## BaPO3F in P21/c, neutral Ba vacancy
r²SCAN results
vacancy-induced change in total magnetic moment: 2 Bohr magnetons

## dititanium carbide in P42/mnm, No. 136
r²SCAN results
calculated density: 4.54 g/cm³
E_compound − E_competing phases: 20 meV/atom
cohesive energy: 6.39 eV atom⁻¹
electronic density of states at the Fermi level N(EF): 0.62 per eV per atom

## (201)-oriented NiBeP surface in Pnma, No. 62, spin-unpolarized
r²SCAN results
remark: perhaps lowered by a distortion
surface energy γ: 0.86 J/m^2

## LaSn2 in Cmmm, (010) surface
r²SCAN results
surface energy γ: 0.71 J/m^2

## (131)-oriented HfTi5N6 surface in C2/m, No. 12
the study of adsorption in HSE06+D4 (starting from r²SCAN's structures) results
H adsorption energy (HSE06+D4): -0.38 eV
Cl adsorption energy (HSE06+D4): -2.50 eV
HSE06+D4 adsorption energy difference (H minus Cl): 2.12 eV

## RbSbSe2 in P-1, No. 2
r²SCAN+rVV10 results
modulus of rigidity: 11 GPa
Young's modulus of elasticity: 27 GPa

## (211)-oriented YGa6 surface in P4/nbm, No. 125
r²SCAN results
remark: perhaps lowered by a distortion
surface energy γ: 0.85 J/m^2

## Tl2CdGeTe4 in I-42m, No. 121
DD-RSH-CAM results
calculated DD-RSH-CAM band gap: 0.27 eV

## NaAu4Cd2 in I4/mmm, No. 139
r²SCAN results
formation energy from the elements: -0.28 eV atom⁻¹

## (001)-oriented Mg2P2Se6 surface in C2/m, No. 12
r²SCAN+rVV10 results
surface energy γ: 0.13 J/m^2

## Ta11In4 in P2/m, (001) surface
r²SCAN results
r²SCAN adsorption energy E_ads of molecularly adsorbed H2: -0.64 eV

## Sr3Ag2In3 in Cmcm, No. 63
r²SCAN results
formation energy from the elements: -0.45 eV atom⁻¹

## zinc diphosphide in C2/c, No. 15
r²SCAN+rVV10 results
bulk elastic modulus: 85 GPa
experiment: ZnP2 (P43212): bulk modulus = 63.6 GPa (by ultrasound, on a single crystal)

## Sc3Al2B2 in Cmmm, No. 65
r²SCAN results
volume per atom: 15.1 Å3/atom

## Li5Pd3 in Cmmm, No. 65
r²SCAN results
modulus of rigidity: 22 GPa
Young's modulus of elasticity: 59 GPa

## zirconium diarsenide in Pnma, No. 62
r²SCAN results
calculated density: 6.95 g/cm³
E_compound − E_competing phases: -71 meV/atom
cohesive energy: 4.77 eV atom⁻¹
electronic density of states at the Fermi level N(EF): 0.12 per eV per atom